Formula, Symmetry, System, experiment, Method, Remark, Result
Ba2ZnSi2O7, C2/c, -, -, r2SCAN0, -, unit-cell parameter a 8.401 Å; cell length b 10.704 Å; length of lattice vector c 8.413 Å; beta 110.98 °
zinc chromite, Fd-3m, -, -, revPBE, in its own antiferromagnetic order, magnetization M 0.0 μB per atom
olivine lithium magnesium phosphate, -, -, "a = 10.147, b = 5.909, c = 4.692 Å (diffraction, on the paper's own axes)", r2SCAN+D4, -, unit-cell parameter a 10.080 Å; cell length b 5.867 Å; length of lattice vector c 4.662 Å
lanthanum copper oxysulfide, P4/nmm, -, volume = 17.00 Å³/atom (diffraction), vdW-DF-cx, -, cell volume per atom 16 Å3/atom
orthorhombic osmium diboride, Pmmn, -, "Young's modulus = 410 GPa (polycrystal, nanoindentation)", SCAN, -, effective isotropic shear modulus μ 177 GPa; polycrystalline Young's modulus E 451 GPa; isotropic Poisson's ratio 0.273; elastic constant C11 578 GPa; elastic constant C12 184 GPa; elastic constant C13 136 GPa
cryolite-type potassium hexafluoroyttrate, P21/c, -, -, r2SCAN+rVV10, the highest of several in any direction, LO phonon frequency at Γ 477 1/cm
potassium sulfate, Pnma, -, "shear modulus = 17.4 GPa, Young's modulus = 44.1 GPa, Poisson's ratio = 0.27", optB88-vdW, -, effective isotropic shear modulus μ 19.8 GPa; polycrystalline Young's modulus E 50.2 GPa; isotropic Poisson's ratio 0.269; elastic constant C11 69.0 GPa; elastic constant C12 23.8 GPa; elastic constant C13 22.3 GPa
AgBiP2Se6, R-3, -, "volume = 25.30 Å³/atom (293 K, diffraction)", OFR2, -, cell volume per atom 26 Å3/atom
cubic chromium nitride, -, -, "CrN (Fm-3m): highest zone-centre phonon = 403 cm⁻¹ (film, 300 K, far-infrared ellipsometry)", revPBE+D3, without LO-TO splitting, ω_max(Γ) 559 1/cm
Mg7Si4O14(OH)2, C2, -, -, revTPSS, -, effective isotropic shear modulus μ 90.0 GPa; polycrystalline Young's modulus E 222 GPa; isotropic Poisson's ratio 0.236
D023 hafnium trialuminide, -, -, "formation enthalpy = -148 kJ/mol (powder, 300 K, high-temperature direct drop calorimetry)", DFT (PBE), -, formation energy from the elements -0.4 eV atom⁻¹
B2 thallium bromide, -, -, zone-centre TO phonon = 43 cm⁻¹ (table mostly at 300 K), revTPSS, -, zone-center TO phonon frequency 45.1 1/cm
β-CdP2, P43212, -, -, hybrid DFT (HSE06), -, formation energy from the elements -0.2 eV atom⁻¹
alpha-niobium dioxide, I41/a, -, "C33 = 388 GPa (low-temperature phase (distorted rutile), single crystal, low temperature), C44 = 94 GPa (low-temperature phase (distorted rutile), single crystal, low temperature), C66 = 57 GPa (low-temperature phase (distorted rutile), single crystal, low temperature)", r2SCAN+D4, -, elastic constant C33 398 GPa; elastic constant C44 91.8 GPa; elastic constant C66 54.4 GPa
NaCl-type samarium monosulfide, -, explicit 4f valence electrons, volume = 23.15 Å³/atom (diffraction), B3LYP, -, cell volume per atom 28 Å3/atom
cubic CaTiO3, Pm-3m, -, CaTiO3 (Pnma): formation enthalpy = -1660.6 kJ/mol (298 K), r2SCAN+D3, -, formation energy from the elements -3.4 eV atom⁻¹
tetragonal bismuth oxybromide, P4/nmm, -, -, BEEF-vdW, without LO-TO splitting, ω_max(Γ) 451 1/cm
CsDyCdSe3, Cmcm, -, "volume = 31.00 Å³/atom (153 K, diffraction)", HSE06+D3, -, cell volume per atom 30 Å3/atom
La4FeSb2S10, Pbcm, -, -, r2SCAN0, -, calculated smallest valence-to-conduction band separation at the same k-point 3.11 eV
tetragonal silver gallium sulfide, -, -, bulk modulus = 67 GPa (chalcopyrite), DFT (LDA), -, bulk elastic modulus 81 GPa
hauerite (manganese disulfide), Pa-3, -, volume = 18.76 Å³/atom (diffraction), vdW-DF2, -, cell volume per atom 20 Å3/atom
orthorhombic silicon disulfide, Ibam, -, "formation enthalpy = -250 kJ/mol, or -0.88 eV/atom (298 K, thermochemical tables)", revPBE+D3, -, formation energy from the elements -0.7 eV atom⁻¹
cristobalite-like boron phosphate, -, -, -, r2SCAN+D3, -, calculated smallest valence-to-conduction band separation at the same k-point 8.59 eV
α-sodium molybdate, -, -, "refractive index = 1.714 (powder, at 589 nm, grain immersion)", r2SCANh, "of the electrons alone, at long wavelengths", RI 1.66; double refraction 0.000